GeN8Si4Sn (space group P1)
functional: GFN1-xTB (tight binding)
atomic volume: 11.1 Å3/atom

AuSi3Sr (space group I4mm), (001) plane strained biaxially by +0.75%
functional: DFT (PBEsol)
atomic volume: 19.1 Å3/atom

Mg2Cd2HgS5 (space group P3m1)
functional: PET-OMat-S (machine-learned potential)
frequency of the lowest Γ-point optical mode (negative values denote imaginary frequencies): 17.94 cm⁻¹

BaHf2O6Sr (space group Fm-3m)
functional: DFT (PBEsol)
electron effective mass: 0.46 mₑ

AsCd2Cl (space group P3m1), -3.6% biaxial strain parallel to (0001), zero out-of-plane strain
functional: CHGNet 0.3.0 (machine-learned potential)
energy difference ΔE with respect to the unstrained lattice: 15.72 meV per atom
⟨σ_∥⟩ (tension positive): -2.114 GPa

Mo2S8TaW (space group P3m1)
functional: GFN1-xTB (tight binding)
remark: doubtful: it relaxed to a cell whose proportions differ from the given one's by over 8%
B_0: 58 GPa

CGe3Si3Sn (space group Cm), (001) plane strained biaxially by -1.5%
functional: GFN1-xTB (tight binding)
energy difference ΔE with respect to the unstrained lattice: 3.622 meV per atom
⟨σ_∥⟩ (tension positive): -1.951 GPa

α-lithium nitride, +0.5% axial strain in the [0001] direction
functional: BLYP
energy difference ΔE with respect to the unstrained lattice: 0.114 meV per atom
uniaxial tensile stress (negative in compression): 0.729 GPa

aluminum antimonide (AlSb), 2D slab, +1.5% in-plane uniaxial strain perpendicular to the shortest lattice vector
functional: DFT (PBE)
DOS near E_F (about ±0.2 eV): 0.475 states/eV per atom
uniaxial membrane stress (negative in compression): -0.019 N/m

AgInPCl (space group P-6m2)
functional: DFT (PBE)
unit-cell edge length a: 4.669 Å
c: 5.608 Å
mass density: 4.534 g/cc
⟨d_NN⟩: 2.696 Å
minimum first-shell distance around P: 2.696 Å
maximum first-shell P–neighbour separation r_max: 2.804 Å

thortveitite-type indium germanate, at a pressure of 2.5 GPa
functional: DFT (PBE)
unit-cell edge length a: 6.731 Å
length of lattice vector b: 8.892 Å
c: 4.979 Å
mass density: 5.552 g/cc
⟨d_NN⟩: 1.830 Å
minimum first-shell distance around In: 2.138 Å
measured: In2Ge2O7 (C2/m): a = 6.647, b = 8.773, c = 4.918 Å (300 K, X-ray diffraction, on the paper's own axes)

NaLiIr2O4 (space group P2/m), -2.4% biaxial strain in the (010) plane
functional: DFT (PBE)
remark: doubtful
direction-averaged hole mass m_h (harmonic mean): 2.629 mₑ

ordered Sn2.5Ge0.5C2 (space group R3m)
functional: DFT-LDA
ΔH_f: 0.84 eV/atom

Bi2SrV (space group I4/mmm)
functional: r2SCAN meta-GGA
calculated band gap E_g: 0.00 eV

AlB2N2P (space group Cm), (001) plane strained biaxially by -0.5%
functional: r2SCAN+D3(BJ)
unit-cell edge length a: 12.89 Å
length of lattice vector b: 2.934 Å
c: 8.716 Å
mass density: 2.671 g/cc
⟨d_NN⟩: 1.618 Å
minimum first-shell distance around P: 1.803 Å

Mg5O6Zn (space group P2/m), -2.4% axial strain in the [001] direction
functional: DFT (PBE)
atomic volume: 9.5 Å3/atom

sulfur (S) (space group Pm-3m)
functional: PBE+D3(BJ)
unit-cell edge length a: 2.544 Å
mass density: 3.234 g/cc
⟨d_NN⟩: 2.544 Å
shortest S nearest-neighbor distance: 2.544 Å
measured: S (rhombic α, Fddd): density 2.07 g/cm³ (293 K)

MnMo3P4 (space group P-6m2), at a pressure of 7.5 GPa
functional: DFT (PBEsol)
net magnetic moment μ: 0.00 μB per atom

marcasite FeS2 (space group Pnnm), -0.8% uniaxial strain along [001]
functional: PET-MAD-S 1.6+D3(BJ) (machine-learned potential)
energy difference ΔE with respect to the unstrained lattice: 0.756 meV per atom
uniaxial tensile stress (negative in compression): -2.318 GPa

TiNbMo2 (space group Imm2), +0.8% biaxial strain in the (001) plane
functional: rev-vdW-DF2
atomic volume: 16.4 Å3/atom

HgSnCO (space group R3m), +5.4% shear strain between [1-100] and [0001]
functional: r2SCAN meta-GGA
remark: without LO-TO splitting
highest optical phonon frequency at Γ: 609 cm⁻¹

SrAl2NbO6 (space group R32)
functional: DFT (PBE)
mass density: 5.223 g/cc
⟨d_NN⟩: 1.969 Å
unit-cell edge length a: 5.285 Å
c: 13.03 Å
⟨d_NN⟩ (Nb site, 3-fold coordination): 2.024 Å

lead titanate (PbTiO3) (space group Pm-3m), in the PbHfO3 lattice
functional: PW91
calculated minimum vertical band gap: 1.716 eV

InN6Sc5 (space group R3), in the InGa5N6 lattice
functional: DFT (PBE)
electron effective mass: 1.38 mₑ